First-principles data

LaSn2Sb2 (Cmcm) by r2SCAN+rVV10 => atomic volume 30 Å3/atom
lithium technetium hydride Li4TcH6 (C2/c) by r2SCAN => atomic volume 9 Å3/atom
barium silicide BaSi6 (Im-3m) by r2SCAN => atomic volume 22 Å3/atom [observed: BaSi6 (Cmcm): volume 19.84 Å³/atom (293 K, diffraction)]
francium potassium hydride Fr3K2H5 (C2/m) by r2SCAN+rVV10 => atomic volume 28 Å3/atom
Ti6BiN (R-3m) by r2SCAN => atomic volume 16 Å3/atom
Yb-Pt-Ga compound YbPtGa (Pnma) by r2SCAN => atomic volume 19 Å3/atom
scandium indium boride Sc6In2B (Fm-3m) by r2SCAN => atomic volume 22 Å3/atom
cobalt manganese iron nitride CoMn2FeN4 (I-4) by r2SCAN => atomic volume 11 Å3/atom
Pd-Au-Zn compound Pd3Au2Zn2 (C2/m) by r2SCAN => atomic volume 15 Å3/atom
Sr2Pt(OH)8 (P21/c) by r2SCAN => atomic volume 10 Å3/atom
Ti4GaP (P4/mcc) by r2SCAN => atomic volume 15 Å3/atom
rubidium silver lead fluoride Rb2AgPbF6 (I4/m) by r2SCAN => atomic volume 19 Å3/atom